We ran DFT (r2SCAN) on Na$_{2}$MgSiO$_{4}$ in Pc, No. 7 and found that its B$_{0}$ is 80 GPa.
We ran DFT (r2SCAN) on SrCu$_{2}$In$_{2}$ in C2/m, No. 12 and found that its B$_{0}$ is 52 GPa.
As measured, PbSe (Fm-3m) has a bulk modulus of 54 GPa (cubic, from elastic constants). We ran r2SCAN+rVV10 on rocksalt PbSe and found that its B$_{0}$ is 55 GPa.
When ZrMn6Ga2Sn4 in P6/mmm is calculated with DFT (r2SCAN), the B$_{0}$ is 82 GPa.
Measurements on ThSb (Pm-3m) find a bulk modulus of 99 GPa (8-coordinate, high-pressure phase). When ThSb in Pm$\bar{3}$m, No. 221 is calculated with DFT (r2SCAN), the B$_{0}$ is 82 GPa.
We ran DFT (r2SCAN) on Ni$_{2}$CrS$_{4}$ in Imma, No. 74 and found that its B$_{0}$ is 86 GPa.
We ran DFT (r2SCAN) on Bi3ScO6 in R-3 and found that its B$_{0}$ is 86 GPa.
Measurements on CuAu (alloy, Fm-3m) find a bulk modulus of 163 GPa ((C11+2C12)/3 from measured elastic constants). We ran DFT (r2SCAN) on CuAu I and found that its B$_{0}$ is 158 GPa.
When RaBiO$_{2}$I in Cmcm, No. 63 is calculated with r2SCAN+rVV10, the B$_{0}$ is 38 GPa.
When TiNb$_{2}$C$_{2}$ in R$\bar{3}$m, No. 166 is calculated with DFT (r2SCAN), the B$_{0}$ is 236 GPa.
When Mn$_{2}$Fe$_{5}$Al in P4/mmm, No. 123 is calculated with DFT (r2SCAN), the B$_{0}$ is 153 GPa.
When CaVO$_{2}$ in I4$_{1}$/amd, No. 141 is calculated with r2SCAN+U, the B$_{0}$ is 146 GPa.
We ran DFT (r2SCAN) on BaLa4Ag5 in P4/mmm and found that its B$_{0}$ is 47 GPa.
We ran DFT (r2SCAN) on BaNi2P2 in I4/mmm and found that its B$_{0}$ is 81 GPa.
We ran DFT (r2SCAN) on Sc2SiTe in R-3m and found that its B$_{0}$ is 72 GPa.
We ran DFT (r2SCAN) on RbAl(SO4)2 in P-3 and found that its B$_{0}$ is 34 GPa.
When Ga$_{2}$Ti$_{7}$O$_{6}$ in C2/m, No. 12 is calculated with DFT (r2SCAN), the B$_{0}$ is 179 GPa.
We ran r2SCAN+rVV10 on Sr$_{3}$CaS$_{4}$ in Cmmm, No. 65 and found that its B$_{0}$ is 56 GPa.
We ran DFT (r2SCAN) on MgHfF$_{6}$ in Fm$\bar{3}$m, No. 225 and found that its B$_{0}$ is 83 GPa.
When ScMn$_{6}$AlGe$_{5}$ in P$\bar{6}$m2, No. 187 is calculated with DFT (r2SCAN), the B$_{0}$ is 123 GPa.
We ran DFT (r2SCAN) on NdMn7O12 in Im-3 and found that its B$_{0}$ is 211 GPa.
When Fe5Ga in Cmmm is calculated with DFT (r2SCAN), the B$_{0}$ is 152 GPa.
We ran DFT (r2SCAN) on Ca3CrN3 in Cmcm and found that its B$_{0}$ is 94 GPa.
We ran r2SCAN+U on Li$_{5}$Cu$_{2}$Fe$_{5}$O$_{12}$ in C2, No. 5 and found that its B$_{0}$ is 136 GPa.